First-principles data

Ba₂CaWO₆ (Fm-3m, no. 225) by r2SCAN+U => net magnetization 0.00 μB per atom
alpha-Ti, (10-11)-oriented surface by the study of adsorption in HSE06 (starting from r2SCAN's structures) => HSE06 ΔE_ads(H) -1.40 eV, energy of adsorption of OH from the Heyd–Scuseria–Ernzerhof (HSE06) functional -2.808 eV, difference in adsorption energy (H minus OH) at the HSE06 level 1.40 eV
monoclinic NaNiO₂ by r2SCAN+U => volumetric mass density 4.80 g/cm³; vs experiment: density 4.72 g/cm³ (monoclinic low-temperature form)
Ba₂HoTaO₆ (Fm-3m, no. 225) by G0W0 with the Bethe-Salpeter equation (from r2SCAN) (remark: 4f levels left out) => calculated E_g^opt (G0W0+BSE) 4.90 eV, lowest direct excitonic transition energy from G₀W₀ and the Bethe–Salpeter equation 4.90 eV, calculated exciton binding energy E_b accounted for in the optical band gap 0.66 eV
Fe₅Ni₆Ge (P4/mmm, no. 123) by DFT-r2SCAN => V/N 11.3 Å³/atom
PrTeI (Pmmn, no. 59) by DFT-HSE06 (remark: 4f levels left out) => calculated E_g 2.42 eV
LN-type ZnSnO₃ by r2SCAN+rVV10 => net magnetization 0.00 μB per atom
RbErZnSe₃ (Cmcm, no. 63) by r2SCAN+rVV10 (remark: 4f moments left out) => net magnetization 0.00 μB per atom
Fe₂Ni₉Cu (P4/mmm, no. 123) by DFT-r2SCAN => volumetric mass density 9.04 g/cm³, decomposition energy ΔE_d (compound minus competing phases) 14 meV per atom, cohesive energy per atom 4.65 eV atom⁻¹, total density of states (TDOS) at E_F 0.64 per eV per atom
ScInSe₂ (R-3m, no. 166) by r2SCAN+rVV10 => formation enthalpy -1.36 eV atom⁻¹
La₃Co₂Sn₇ (Cmmm, no. 65) by DFT-PBEsol => V/N 23.8 Å³/atom; vs experiment: volume 24.28 Å³/atom (diffraction)
Tm₃NiAl₃Si₂ (P-62m, no. 189) by r2SCAN+rVV10 => shear modulus G 80 GPa, elastic modulus 192 GPa
TiNb₃Ni₁₂ (Pmm2, no. 25) by DFT-r2SCAN => net magnetization 0.00 μB per atom
Y2Sc3Pd4Si6 (Immm), (123) surface by DFT-r2SCAN => electron work function 3.96 eV
SrCaNi₂Zn₂ (Pmc2₁, no. 26) by DFT-r2SCAN => incompressibility 53 GPa
Sc4SiTe3 (P63/mmc) by DFT-r2SCAN => shear modulus G 43 GPa, elastic modulus 108 GPa
TaFeB₃ (Cmcm, no. 63) by DFT-r2SCAN => equilibrium crystal shape (ECS) elongation 1.02, flatness of the Wulff construction 1.04, Wulff-averaged surface energy 2.236 J/m², formation energy of a 5 nm nanoparticle -0.365 eV atom⁻¹, degree of sphericity of the equilibrium crystal habit 0.90
Fe₂Co₃Ge (P-3m1, no. 164) by DFT-r2SCAN => average energy of a set of vacancies 0.77 eV
Ba₃Nb₂S₇ (I4/mmm, no. 139) by DFT-r2SCAN => volumetric mass density 4.56 g/cm³, decomposition energy ΔE_d (compound minus competing phases) 30 meV per atom, cohesive energy per atom 5.15 eV atom⁻¹, total density of states (TDOS) at E_F 0.23 per eV per atom
Ag₂BeSnTe₄ (I-4, no. 82) by DFT-r2SCAN => V/N 30.3 Å³/atom
CsK(ClO₄)₂ (R-3m, no. 166) by DFT-r2SCAN => single-particle level of the hole polaron measured from the VBM 2.78 eV, self-trapped hole (STH) binding energy 1.148 eV
AlB₂ (P6/mmm, no. 191), (0001)-oriented surface by RPBE (remark: on (0001), nearest to Al) => E_a(H₂(g) dissociative adsorption, RPBE) 0.417 eV, H₂ dissociation TS energy (RPBE) 0.42 eV
TiTa4S10 (P-1) by DFT-r2SCAN => formation enthalpy -1.25 eV atom⁻¹
Ac6NpO12 (R-3) by DFT-r2SCAN => calculated E_g 2.23 eV